{"compound": "GaGeS", "space_group": "R-3m", "method": "r2SCAN+rVV10", "me* [mₑ]": 0.17}
{"compound": "K2NaLuCl6", "space_group": "Fm-3m", "method": "r2SCAN+rVV10", "cell volume per atom [Å³/atom]": 28.0}
{"compound": "KRhO2", "space_group": "P63/mmc", "method": "HSE06", "computed smallest valence-to-conduction band separation at the same k-point [eV]": 3.49}
{"compound": "BaMgS2", "space_group": "Cmc21", "method": "r2SCAN", "electronic contribution to the dielectric constant": 4.41}
{"compound": "CaCdSb2", "space_group": "P21/m", "method": "r2SCAN+rVV10", "enthalpy of formation [eV per atom]": -0.62}
{"compound": "Y3GeC", "space_group": "Pm-3m", "method": "r2SCAN+rVV10", "spectral width of the hyperbolic region [eV]": 0.00, "chroma C*": 7, "lightness L*": 72, "CIELAB a*": -1, "b* color value (+ yellow, − blue)": 7, "minimum plasma energy over polarizations [eV]": 3.45}
{"compound": "YRhSi3", "space_group": "I4mm", "method": "r2SCAN", "ρ(300 K) for 8 nm × 8 nm wire from r2SCAN [μΩ-cm]": 44.4}
{"compound": "SrCaPt", "space_group": "F-43m", "method": "PBEsol", "square-wire resistivity ρ (w = 8 nm, T = 300 K) [μΩ-cm]": 74.2}
{"compound": "SmTeF", "space_group": "P4/nmm", "method": "r2SCAN+rVV10", "remark": "4f moments left out", "net magnetic moment μ [μB/atom]": 0.00}
{"compound": "SrNi2Ge", "space_group": "P63/mmc", "method": "r2SCAN+rVV10", "maximum plasma frequency over all directions [eV]": 6.28, "difference between the maximum and minimum plasma frequencies [eV]": 4.85}
{"compound": "KI", "space_group": "Pm-3m", "method": "r2SCAN+rVV10", "enthalpy of formation [eV per atom]": -1.65, "lab value": "KI (Fm-3m): formation enthalpy -330 kJ/mol (298 K, thermochemical table)"}
{"compound": "SrSnP", "space_group": "P4/nmm", "method": "optB86b-vdW", "enthalpy of formation [eV per atom]": -0.82}
{"compound": "ThPtPo", "space_group": "P4/nmm", "method": "r2SCAN", "cell volume per atom [Å³/atom]": 28.2}
{"compound": "Y3AsS2", "space_group": "P-3m1", "system": "wavelength: 633, thickness: 200", "method": "PBEsol, for the best-conducting or the mean polarisation", "remark": "above a zero of ε1 at 1.89 eV that is too damped to count", "first plasmon energy Ep (best-conducting or mean polarisation) [eV]": 17.26}
{"compound": "CaNiAsH2", "space_group": "P63/mmc", "method": "r2SCAN", "lowest principal value of ρe-ph at 300 K from the r2SCAN functional [μΩ-cm]": 13.64}
{"compound": "PdBrCl", "space_group": "P3m1", "method": "GW (G0W0@r2SCAN)", "computed Eg [eV]": 2.25}
{"compound": "TaCuB4", "space_group": "Amm2", "method": "r2SCAN", "net magnetic moment μ [μB/atom]": 0.00}
{"compound": "CsNaBe2Cl6", "space_group": "P1", "method": "HSE06", "computed smallest valence-to-conduction band separation at the same k-point [eV]": 7.24}
{"compound": "Zr2HIBr5", "space_group": "Amm2", "system": "species: H2, start: crystal", "method": "optB86b-vdW", "remark": "the crystal is unstable", "average energy required to remove all H2 [eV per molecule]": -0.54}
{"compound": "Zn2SeS3", "space_group": "P21", "method": "r2SCAN", "electronic contribution to the dielectric constant": 8.14, "lowest optical phonon frequency at Γ [1/cm]": 63, "highest zone-centre vibrational frequency including the LO shift [1/cm]": 490}
{"compound": "Ca2SbO3(OH)3", "space_group": "Cm", "method": "HSE06", "computed Eg [eV]": 5.13}
{"compound": "CaPbTeO6", "space_group": "P312", "method": "a calculation of effective masses (r2SCAN on HSE06's structure, without spin-orbit coupling)", "smallest principal effective mass of holes [mₑ]": 5.62, "hole effective mass in the heaviest direction [mₑ]": 6.77, "energy separation to the next band at the valence band maximum [eV]": 0.29, "minimum CB to CB+1 separation ΔE_min around the CBM [eV]": 2.88, "minimum energy spacing between the highest and second-highest valence bands near the band edge [eV]": 0.07}
{"compound": "TlMoO3(IO3)", "space_group": "Pna21", "method": "r2SCAN", "cell volume per atom [Å³/atom]": 16.2}
{"compound": "Si3Cl4F4", "space_group": "P1", "method": "r2SCAN+rVV10", "ρ_calc [g cm⁻³]": 2.05, "energy above the convex hull of competing phases [meV/atom]": 56, "cohesive energy of the solid [eV per atom]": 4.28}
{"compound": "Sb2O3", "space_group": "Ama2", "method": "r2SCAN+rVV10", "energy above the convex hull of competing phases [meV/atom]": 34}
{"compound": "InI", "space_group": "P63/mmc", "method": "HSE06+D3", "computed Eg [eV]": 0.90}
{"compound": "perovskite ThTaN3", "method": "r2SCAN", "G [GPa]": 151, "Young's modulus [GPa]": 379}
{"compound": "CsBaLaF6", "space_group": "I4mm", "method": "r2SCAN", "low-frequency dielectric constant": 8.4}
{"compound": "Tl2IBr", "space_group": "R-3m", "method": "DD-r2SCANH with spin-orbit coupling", "computed Eg [eV]": 2.89}
{"compound": "Mo7Mn", "space_group": "Im-3m", "method": "r2SCAN", "enthalpy of formation [eV per atom]": 0.05}
{"compound": "A-type Pr2O3", "space_group": "P-3m1", "method": "a symmetry test for piezoelectricity", "(e31,f²/ε)_max [GPa]": 0.0, "piezoelectric d coefficient for hydrostatic loading [pC/N]": 0.0, "max. piezoelectric shear coefficient d_shear [pC/N]": 0.0, "largest squared coupling factor of the thickness-shear mode [%]": 0.0}
{"compound": "baddeleyite-type TiO2", "space_group": "P21/c", "method": "r2SCAN", "ρ_calc [g cm⁻³]": 4.57, "energy above the convex hull of competing phases [meV/atom]": 41, "cohesive energy of the solid [eV per atom]": 6.74, "lab value": "density 4.72 g/cm³ (akaogiite); TiO2 (phase not stated): cohesive energy 1913 kJ/mol (atomisation enthalpy at 298 K)"}